## K₂SnBr₆ (space group P2₁/c, #14), biaxial ε_∥ = -1%, (001) plane
r2SCAN meta-GGA results
average volume per atom: 33.3 Å³/atom

## RuNiGeSi (space group Pmn2₁, #31)
r2SCAN meta-GGA results
average volume per atom: 13.4 Å³/atom

## skutterudite RhSb₃
WC results
calculated band gap: 0.00 eV

## orthorhombic ZnGeN2 (space group Pna21), +1.5% shear strain between [001] and [010]
PBE+D3(BJ) results
reciprocal of the direction-averaged inverse hole effective mass: 0.462 m_0
strain energy: 0.612 meV/atom
σ_shear: 1.201 GPa

## Ni₃Pd (space group P6₃/mmc, #194)
SevenNet-l3i5 (machine-learned potential) results
lowest q = 0 optical phonon frequency ν_opt (minus sign if imaginary): 76.22 cm-1

## Ag₂CuSn (space group P3m1, #156), under 5 GPa pressure
DFT (PBE) results
average volume per atom: 17.7 Å³/atom

## TaW₃Mo₂ (space group Amm2, #38), +6.75% shear deformation between [100] and [001]
DFT (PBEsol) results
density of electronic states g(E) within roughly 0.2 eV on either side of the Fermi level: 0.451 states/eV per atom
strain energy: 29.01 meV/atom
σ_shear: 8.678 GPa

## GeTaVS₆, 2D form, uniaxial ΔL/L_0 = +3% along the in-plane direction orthogonal to a shortest lattice vector
DFT (PBE) results
electron affinity (EA): 5.52 eV

## TiNbRuCo (space group P4mm, #99)
LDA (VWN) results
total magnetic moment per atom: 0.27 μ_B/atom

## PbAl₂HfO₆ (space group P4/mmm, #123), under 6 GPa pressure
DFT (PBEsol) results
a-axis lattice constant: 3.654 angstrom
unit-cell parameter c: 7.368 angstrom
mass per unit volume: 9.039 g/cm^3
average nearest-neighbor distance: 1.966 angstrom
min. Hf–1NN distance: 2.412 angstrom
distance from Hf to its farthest first-shell neighbor: 2.584 angstrom

## NiSc (space group Pm3̄m, #221), biaxial ε_∥ = -3%, (001) plane
MS2 results
remark: doubtful: the k-mesh, or the interpolation on it, may be too coarse
density of electronic states g(E) within roughly 0.2 eV on either side of the Fermi level: 0.649 states/eV per atom

## Li₃CaGaTe₄ (space group P4̄3m, #215)
HSE06 hybrid DFT results
calculated band gap: 1.44 eV

## TiSnS4 (space group Imma), -4.5% biaxial strain in the (001) plane, other dimensions held
DFT (PBEsol) results
calculated band gap: 0.00 eV

## Sn₂Zn₂S₃Se (space group P3m1, #156), at the lattice parameters of Hg₂Zn₂S₃Se
DFT (PBEsol) results
density of electronic states g(E) within roughly 0.2 eV on either side of the Fermi level: 0.103 states/eV per atom

## Ca₂CuO₃ (space group Immm, #71)
DFT (PBEsol) results
calculated band gap: 0.00 eV
experimental value: band gap = 1.7 eV (electron spectroscopy)

## Pb₃S₂Se (space group P3̄m1, #164), +1.5% [0001] uniaxial strain
SevenNet-0 (machine-learned potential) results
average volume per atom: 28.2 Å³/atom

## SnHgSeTe (space group P4/mmm, #123)
DFT (PBEsol) results
formation energy from the elements: -0.19 eV atom⁻¹

## CdZnSSe (space group P3m1, #156)
GW (G0W0@LDA) results
calculated lowest direct bandgap: 1.832 eV
experimental value: Cd0.5Zn0.5S0.5Se0.5 (wurtzite, P63mc): band gap = 2.45 eV (film, 300 K, optical transmission)

## Sb₂Se₂Te, 2D form, ε_biax = -3% in plane
DFT (PBE) results
strain energy: 14.71 meV/atom
average in-plane stress σ_2D (+ tensile, − compressive): -2.790 N/m

## wurtzite MgO (space group P63mc), +3% biaxial strain in the (11-20) plane, other dimensions held
rigid-ion Morse (force field) results
remark: without LO-TO splitting
top zone-centre optical mode: 579 cm-1
experimental value: unstrained MgO (rocksalt, Fm-3m): highest zone-centre phonon = 396 cm⁻¹ (single crystal, 300 K, infrared spectroscopic ellipsometry)

## YOCl, 2D form, at the lattice parameters of BiOCl
r2SCAN meta-GGA results
electron affinity (EA): 2.07 eV

## ZrVC2 (space group C2/m), -0.8% uniaxial strain along [100]
r2SCAN meta-GGA results
density of electronic states g(E) within roughly 0.2 eV on either side of the Fermi level: 0.428 states/eV per atom
strain energy: 0.827 meV/atom
σ_uniaxial (tensile > 0): -3.006 GPa

## Al₆AsP₂Sb₃ (space group Cm, #8), +1.6% [001] uniaxial strain
DFT (PBE) results
reciprocal of the direction-averaged inverse hole effective mass: 0.204 m_0
strain energy: 1.975 meV/atom
σ_uniaxial (tensile > 0): 1.519 GPa

## Ti2Pt2SiGe (space group P-4m2), +1.6% biaxial strain in the (001) plane
DFT (PBE) results
reciprocal of the direction-averaged inverse hole effective mass: 0.683 m_0
strain energy: 4.993 meV/atom
average in-plane normal stress (+ tensile, − compressive): 2.922 GPa